mazorite (Ba3P2O8) by hybrid DFT (HSE06) → theoretical widest band gap in the vicinity of the Fermi level 6.990 eV, theoretical energy gap between occupied and unoccupied states 6.990 eV
rhombohedral Hf1 Mg1 O6 Sc2 [R3], Sc_i⁰ defect, 40-atom cell by OFR2 → theoretical widest band gap in the vicinity of the Fermi level 3.822 eV, theoretical energy gap between occupied and unoccupied states 0.000 eV
monoclinic Cu1 Fe1 I4 [C2], Va_I⁰ defect (site 2 of 2), 36-atom cell by HISS (remark: doubtful) → theoretical widest band gap in the vicinity of the Fermi level 1.788 eV
monoclinic Gd2 Ge1 O5 [P2_1/c], Rh_Ge defect, 1 in 4 by hybrid DFT (HSE06) (remark: doubtful) → theoretical widest band gap in the vicinity of the Fermi level 2.366 eV
LiTl2GaF6 [P-3m1], neutral Ga-on-Tl antisite, 30-atom cell by MN12-SX → theoretical widest band gap in the vicinity of the Fermi level 4.951 eV, theoretical energy gap between occupied and unoccupied states 4.951 eV
orthorhombic Ag1 As1 Cs2 [Cmcm] by TASK → theoretical widest band gap in the vicinity of the Fermi level 1.970 eV, theoretical energy gap between occupied and unoccupied states 1.970 eV
Hf3Zr2S5Se5 [P3m1] by HSE06+D3(BJ) → theoretical widest band gap in the vicinity of the Fermi level 1.269 eV, theoretical energy gap between occupied and unoccupied states 1.269 eV
chalcopyrite silver aluminium telluride, Bi_Ag defect, 1 in 8 by DD-r²SCANH → theoretical widest band gap in the vicinity of the Fermi level 1.394 eV, theoretical energy gap between occupied and unoccupied states 1.394 eV [expt.: undoped AgAlTe2 (I-42d): band gap 2.27 eV]
hexagonal Al2 As3 Ga1 [P6_3mc] by mBEEF → theoretical widest band gap in the vicinity of the Fermi level 1.519 eV, theoretical energy gap between occupied and unoccupied states 1.519 eV
InGa4N5 [Cm], neutral H interstitial, 30-atom cell by DFT (PBEsol) → theoretical widest band gap in the vicinity of the Fermi level 1.048 eV, theoretical energy gap between occupied and unoccupied states 0.000 eV [expt.: InGa4N5 (alloy, P63mc): band gap 2.66 eV (film, 45 nm, band-edge photoluminescence peak)]
orthorhombic As2 Ba2 Mg1 [Cmc2_1], Sr_Ba defect (7-fold site), 1 in 12 by DFT (PBEsol) → theoretical widest band gap in the vicinity of the Fermi level 0.832 eV, theoretical energy gap between occupied and unoccupied states 0.832 eV
trigonal ordered GaAs0.875Sb0.125 [P3m1], Al_Ga defect (site 8 of 8), 12.5% Al by hybrid DFT (HSE06) → theoretical widest band gap in the vicinity of the Fermi level 0.615 eV, theoretical energy gap between occupied and unoccupied states 0.615 eV